First-principles data

Calculations on body-centered cubic elemental magnesium with DFT (PBEsol) (remark: doubtful: it includes the strain energy of another functional's geometry) yield an E − E_hcp of 30.87 meV/atom.
Calculations on Al5AsN4 (space group I-4) with DFT (PBEsol) yield a formation enthalpy of -1.06 eV per atom.
Calculations on elemental ruthenium (+1.12% shear, axes [0001] and [1-100]) with EAM (force field) yield a lowest zone-center optical phonon frequency (negative if imaginary) of 159.0 cm⁻¹.
With r2SCAN meta-GGA, we obtain for GaMn6Sn (space group P-6m2) (under uniaxial strain of +1.6% in the [0001] direction) a D(E) averaged from about 0.2 eV below to about 0.2 eV above EF of 0.871 states/eV per atom, a spin polarisation of the electronic states near the Fermi level of -20.05 % and a largest atomic spin magnetic moment of 2.479 Bohr magnetons.
Calculations on ordered W0.5Mo0.5Te2 (space group P-6m2) with optB88-vdW yield a Hill shear modulus of 25.04 GPa, a Young's modulus (Voigt–Reuss–Hill average) of 61.37 GPa, a C11 of 119.3 GPa, a C12 of 32.01 GPa and a C13 of 10.71 GPa.
With DFT (PBEsol), we obtain for ordered Ba0.5Sr0.5HfO3 (space group P4/mmm) (pressure: 9 GPa) a computed bandgap of 3.61 eV.
Calculations on ordered Ta0.5Nb0.5W (space group F-43m) with DFT (PBEsol) (remark: without LO-TO splitting) yield a top zone-centre optical mode of 237 cm⁻¹.
With DFT (PBE), we obtain for 4H-carborundum a me* of 0.35 mₑ. In the lab, it shows an electron mass of 0.36 m_e (4H, conductivity).
Calculations on Cd5HgS3Te3 (space group P3m1) with DFT (PBEsol) yield a volume per atom of 29.5 Å³ per atom.
With DFT (PBEsol), we obtain for alpha2-GaTi3 (ε_biax = +1.5% in the (0001) plane) an elastic strain energy of 5.365 meV/atom and a mean in-plane normal stress in the tension-positive convention of 3.427 GPa.
With PET-OMat-S (machine-learned potential), we obtain for CoFe (space group R-3m) a volume per atom of 11.3 Å³ per atom. When CoFe (Pm-3m) is measured, the volume is 11.66 Å³/atom (diffraction).
Calculations on GeSi2O6 (space group C222) with DFT (PBE) (remark: doubtful) yield a shortest Ge–X distance (X in the first shell) of 1.759 Å and a longest center-to-vertex distance in the Ge coordination polyhedron of 1.759 Å.
Calculations on Ge6Si5Sn (space group Pm) (under uniaxial strain of +1.6% in the [100] direction) with GFN1-xTB (tight binding) yield a computed bandgap of 0.22 eV.
With MACE-MPA-0 (machine-learned potential), we obtain for manganese monoselenide (space group P63/mmc) (ε_biax = +3.6% in the (11-20) plane) (remark: not the ground state) an elastic strain energy of 15.21 meV/atom and a mean in-plane normal stress in the tension-positive convention of 3.305 GPa.
Calculations on wurtzite InSb (space group P63mc) with PW91 (remark: doubtful) yield a C44 of 15.68 GPa, a Poisson's ratio νH in the Hill approximation of 0.288, an empirically estimated Vickers hardness of 2.761 GPa, an aggregate compressional wave velocity VP of 3.387 km/s, a transverse wave speed cT in a polycrystalline solid of 1.847 km/s and a Debye temperature from elastic wave velocities of 184.7 K. In the lab, InSb (F-43m) shows a longitudinal speed of sound of 3.4 km/s and a transverse speed of sound of 1.91 km/s (293 K). In the lab, InSb (sphalerite, F-43m) shows a Poisson's ratio of 0.27. In the lab, InSb (zinc blende, F-43m) shows a microindentation hardness of 225 kgf/mm² (20 g load, PMT-3 microhardness tester). In the lab, InSb (zincblende, F-43m) shows a Debye temperature of 203 K (300 K).
Calculations on SnSi (space group F-43m) (-4.5% biaxial strain in the (111) plane) with DFT (PBEsol) yield an elastic strain energy of 52.47 meV/atom and a mean in-plane normal stress in the tension-positive convention of -7.159 GPa.
Calculations on In3P2As (space group Cc) (-0.5% uniaxial strain along [001]) with DFT (PBEsol) yield a volume per atom of 26.2 Å³ per atom.
Calculations on smithsonite (zinc(II) carbonate) (ε_biax = +0.5% in the (0001) plane) with WC yield a hole eff. mass (directional harmonic avg.) of 1.686 mₑ, an elastic strain energy of 0.413 meV/atom and a mean in-plane normal stress in the tension-positive convention of 1.446 GPa.
With DFT-LDA, we obtain for InPO3 (space group R3m) a computed bandgap of 0.80 eV.
With DFT (PBEsol), we obtain for Ag3Au2In3 (space group Pmm2) (under uniaxial strain of -4.5% in the [100] direction) an a-axis lattice constant of 3.004 Å, a b-axis lattice constant of 9.843 Å, a c lattice constant of 5.047 Å, a theoretical density of 11.82 g/cm^3, an average nearest-neighbour interatomic distance of 2.900 Å and a shortest In–X distance (X in the first shell) of 2.891 Å.
Calculations on iron(III) oxyfluoride (space group Pmn21) (-3.6% biaxial strain in (001), no Poisson relaxation) with DFT-LDA yield a net magnetization of 0.00 μB per atom.
With DFT (PBEsol), we obtain for La2YLuO6 (space group P3m1) (-1% biaxial strain in the (0001) plane) an a-axis lattice constant of 3.724 Å, a c lattice constant of 11.83 Å, a theoretical density of 7.457 g/cm^3, an average nearest-neighbour interatomic distance of 2.302 Å, a shortest Lu–X distance (X in the first shell) of 2.179 Å and a longest center-to-vertex distance in the Lu coordination polyhedron of 2.203 Å.
With DFT (PBE), we obtain for CoFeNiPt (space group Pmmm) (ε_biax = +0.75% in the (001) plane) a longest center-to-vertex distance in the Ni coordination polyhedron of 2.616 Å and an ε⊥ (normal to the (001) plane) of -0.722 %.
With DFT (PBEsol), we obtain for N2OTiZr (space group Cm) (under uniaxial strain of +0.8% in the [100] direction) an a-axis lattice constant of 13.22 Å, a b-axis lattice constant of 3.168 Å, a c lattice constant of 7.959 Å, a theoretical density of 5.603 g/cm^3, an average nearest-neighbour interatomic distance of 2.033 Å and a shortest Zr–X distance (X in the first shell) of 2.089 Å.
Calculations on C2LiO6Ti (space group R32) with PET-OMat-S (machine-learned potential) yield a bulk elastic modulus of 66 GPa.
Calculations on caustic soda (space group Pbcm) with DFT (PBEsol) yield an a-axis lattice constant of 3.082 Å, a b-axis lattice constant of 5.983 Å, a c lattice constant of 6.190 Å, a theoretical density of 2.327 g/cm^3 and an average nearest-neighbour interatomic distance of 1.435 Å. Experimentally, NaOH (Cmcm) has a density of 2.03 g/cm³.
Calculations on a freestanding sheet of ordered W0.5Mo0.5S2 (uniaxial ΔL/L0 = -1.5% along the in-plane direction orthogonal to a shortest lattice vector) with DFT (PBE) yield an elastic strain energy of 2.752 meV/atom and a σ2D (uniaxial, tensile positive) of -2.009 N/m.
With PBE+D3(BJ), we obtain for W3MoS8 (space group P-6m2) (+2.25% shear strain between [1-100] and [0001]) (remark: doubtful) a me* of 0.56 mₑ.
With DFT (PBEsol), we obtain for Ga2Al2P3As (space group Pm) (+3.6% uniaxial strain along [100], other dimensions held) a computed bandgap of 1.08 eV.
With HSE06@PBE, we obtain for Ga7AlP8 (space group P3m1) (-2% biaxial strain in the (0001) plane) a computed minimum direct band gap of 2.615 eV.
Calculations on ordered Zr0.5Hf0.5O2 (space group Pnc2) with DFT (PBE) yield a volume per atom of 12.5 Å³ per atom.
Calculations on Ruddlesden-Popper Sr2SnO4 (space group I4/mmm) (+1% biaxial strain in the (100) plane) with DFT (PBEsol) yield a computed bandgap of 2.76 eV. Experiment gives unstrained Sr2SnO4 (Cmce) an optical gap of 4.6 eV (roughly, at an unstated temperature, by optical absorption).